Computed values

We ran vdW-DF3-opt1 on Sc3Ru2Au (space group P4/mmm) and found that its V/N is 16.8 Å³ per atom.
When K3RbLi2Bi2 (space group Pm) is calculated with HISS, the V/N is 38.6 Å³ per atom.
When ZnIn$_{4}$P$_{4}$S (space group R3m, No. 160) is calculated with rev-vdW-DF2, the V/N is 25.3 Å³ per atom.
We ran LDA on CdZnTe2 (space group P3m1) and found that its V/N is 29.4 Å³ per atom.
When Sr$_{3}$PdAl$_{3}$Ge$_{2}$ (space group P-62m, No. 189) is calculated with r²SCAN, the V/N is 23.1 Å³ per atom.
When LaRh$_{2}$B$_{2}$O (space group I4/mmm, No. 139) is calculated with HSE06, the V/N is 12.5 Å³ per atom.
When In4AlPAs4 (space group Imm2) is calculated with HSE06, the V/N is 26.7 Å³ per atom.
We ran GGA-PBEsol on CsCaBr$_{3}$ (space group P4/mbm, No. 127) and found that its V/N is 35.6 Å³ per atom.
We ran GGA-PBEsol on Ta3Mn2Fe (space group P4/mmm) and found that its V/N is 13.8 Å³ per atom.
We ran SevenNet-0 (machine-learned potential) on ordered Ge$_{0.5}$Si$_{0.5}$O$_{2}$ (space group Cmmm, No. 65) and found that its V/N is 8.9 Å³ per atom.
When Zn2SeTe (space group R3m) (+1% biaxial strain in the (0001) plane) is calculated with GGA-PBEsol, the V/N is 25.4 Å³ per atom.
We ran BEEF-vdW on LaCdGa$_{2}$Al (space group I-4m2, No. 119) and found that its V/N is 22.1 Å³ per atom.
We ran GGA-PBEsol on LuScSe$_{2}$ (space group P4/mmm, No. 123) and found that its V/N is 20.6 Å³ per atom.
When chalcopyrite AgAlTe$_{2}$ (at 8 GPa) is calculated with PET-MAD-S 1.6+D3(BJ) (machine-learned potential), the V/N is 26.5 Å³ per atom. Measurements on AgAlTe2 (I-42d) at ambient pressure find a volume of 29.31 Å³/atom (diffraction).
We ran r²SCAN+D3(BJ)-ATM on thortveitite (Sc$_{2}$Si$_{2}$O$_{7}$) (space group C2/m, No. 12) and found that its V/N is 11.4 Å³ per atom. As measured, it has a volume of 11.47 Å³/atom (diffraction).
When W2B (space group I4/mcm) is calculated with GGA-PBEsol, the V/N is 12.1 Å³ per atom. As measured, W2B (I4/mcm) has a volume of 12.26 Å³/atom (diffraction).